{"compound": "ordered SrZr₀.₅Hf₀.₅O₃", "space_group": "C2/m", "method": "HSE06", "mean atomic volume [A^3/atom]": 14}
{"compound": "antimony", "space_group": "Im3̄m", "system": "under 4 GPa", "measured": "Sb (R-3m) at ambient pressure: volume = 30.14 Å³/atom (diffraction)", "method": "PBEsol", "mean atomic volume [A^3/atom]": 25}
{"compound": "InGa2BP4", "space_group": "P1", "method": "HSE06", "mean atomic volume [A^3/atom]": 19}
{"compound": "UO₂H₂", "space_group": "R3̄m", "method": "LDA", "mean atomic volume [A^3/atom]": 14}
{"compound": "Rb₂NbCl₆", "space_group": "Fm3̄m", "method": "r2SCAN", "mean atomic volume [A^3/atom]": 28}
{"compound": "Cr₂ZrS₄", "space_group": "C2/m", "system": "AFM stacking of FM (100) layers", "method": "r2SCAN", "mean atomic volume [A^3/atom]": 19}
{"compound": "Ga2AlP3", "space_group": "Cm", "method": "PBEsol+D3", "mean atomic volume [A^3/atom]": 20}
{"compound": "Co", "space_group": "Fm-3m", "measured": "volume = 11.13 Å³/atom (diffraction)", "method": "MEAM (force field)", "mean atomic volume [A^3/atom]": 11}
{"compound": "rock-salt RbF", "space_group": "Fm-3m", "measured": "volume = 22.43 Å³/atom (diffraction)", "method": "PBEsol", "mean atomic volume [A^3/atom]": 22}
{"compound": "CrSbF₆", "space_group": "R3̄", "method": "SevenNet-l3i5 (machine-learned potential)", "mean atomic volume [A^3/atom]": 16}
{"compound": "V₅Co", "space_group": "Cmmm", "system": "-0.75% (001) biaxial strain", "method": "PET-OMat-S (machine-learned potential)", "mean atomic volume [A^3/atom]": 13}
{"compound": "Ge₃SSe₂Te₃", "space_group": "P3m1", "method": "r²SCAN+rVV10", "mean atomic volume [A^3/atom]": 25}
{"compound": "In4NPSb2", "space_group": "R3m", "system": "+3% biaxial strain in the (0001) plane", "method": "PBEsol", "mean atomic volume [A^3/atom]": 28}
{"compound": "Pt₇Cu", "space_group": "Fm3̄m", "system": "[111] axis strained uniaxially by +2%", "measured": "unstrained Pt7Cu (Fm-3m): volume = 14.77 Å³/atom (diffraction)", "method": "PBEsol", "mean atomic volume [A^3/atom]": 15}
{"compound": "Y3Ni2MnAl3", "space_group": "P-62m", "system": "-0.75% biaxial strain in the (0001) plane", "method": "MACE-MPA-0 (machine-learned potential)", "mean atomic volume [A^3/atom]": 19}
{"compound": "CaRh3Ge2", "space_group": "P6/mmm", "system": "-2% uniaxial strain along [0001]", "method": "PBEsol", "mean atomic volume [A^3/atom]": 17}
{"compound": "GePb₅C₅Sn", "space_group": "Pmm2", "method": "SevenNet-l3i5 (machine-learned potential)", "mean atomic volume [A^3/atom]": 20}
{"compound": "LaAg₂Ga₂", "space_group": "I4/mmm", "method": "r2SCAN", "mean atomic volume [A^3/atom]": 21}
{"compound": "tetradymite-type Bi2Te2Se", "space_group": "R-3m", "system": "+1.5% uniaxial strain along [11-20]", "method": "PET-MAD-S 1.6+D3(BJ) (machine-learned potential)", "mean atomic volume [A^3/atom]": 33}
{"compound": "BeZn₅S₅Se", "space_group": "P3m1", "method": "PBEsol", "mean atomic volume [A^3/atom]": 19}
{"compound": "ordered Ga₀.₈₇₅Al₀.₁₂₅Te₀.₃₇₅Se₀.₆₂₅", "space_group": "P3m1", "method": "MACE-MPA-0+D3(BJ) (machine-learned potential)", "mean atomic volume [A^3/atom]": 26}
{"compound": "TaVIr10", "space_group": "Imm2", "system": "+3.6% biaxial strain in the (001) plane", "method": "PET-OMat-S (machine-learned potential)", "mean atomic volume [A^3/atom]": 15}
{"compound": "CoBiO₃", "space_group": "Pm3̄m", "method": "AM05", "remark": "doubtful", "mean atomic volume [A^3/atom]": 11}
{"compound": "CrFe₃", "space_group": "Pm3̄m", "method": "MACE-MPA-0 (machine-learned potential)", "mean atomic volume [A^3/atom]": 11}